formula, symmetry, case, functional, remark, volume [Å³/atom], lab value
Ba3SrTa2O9, P-3m1, +2% biaxial strain in the (0001) plane, PET-OMat-S (machine-learned potential), -, 16.3, unstrained Ba3SrTa2O9 (P63/mmc): volume = 16.34 Å³/atom (diffraction)
GaIr₃Gd₂, R3̄m, -, SevenNet-l3i5 (machine-learned potential), -, 18.4, -
GaTiO₃, R3̄, -, DFT (r2SCAN), -, 10.1, -
Ag4ZrTe3S, Cm, -, hybrid DFT (HSE06), -, 29.1, -
ZnMgSrN₂, I4mm, -, PET-OMAD-S (machine-learned potential), -, 15.9, -
CuBa₂O₃, Immm, -1.5% biaxial strain in the (001) plane, hybrid DFT (HSE06), -, 16.7, -
CuAgAsO₄, I4̄, -, hybrid DFT (HSE06), doubtful: it relaxed to a cell whose proportions differ from the given one's by over 8%, 14.5, -
SnInPd₃Se₂, R3̄m, -, SG4, -, 19.1, -
HfTaMo4, Cmmm, -, hybrid DFT (HSE06), -, 16.6, -
NbAlPb₂O₆, P4/mmm, -, MACE-MPA-0 (machine-learned potential), -, 12.8, -
NaAg₂AsSe₄, I4̄, -, DFT (r2SCAN), -, 27.4, -
ordered GaAs₀.₈₇₅Sb₀.₁₂₅, P4̄m2, -, PET-OMat-S+D3(BJ) (machine-learned potential), -, 23.6, -